DFT results

[MACE-MPA-0 (machine-learned potential)] Ga4SbAs3 (space group P-43m): volume = 25.1 Å³ per atom
[PBE] PrPtSn (space group P-62m): density = 10.82 g/cm³, mean distance to the nearest neighbour = 2.938 Å, lattice constant a = 7.616 Å, lattice constant c = 4.169 Å, mean distance from the Pr site to its 11 nearest neighbours = 3.266 Å [experimental value: a = 7.55, c = 4.126 Å (Guinier X-ray powder diffraction)]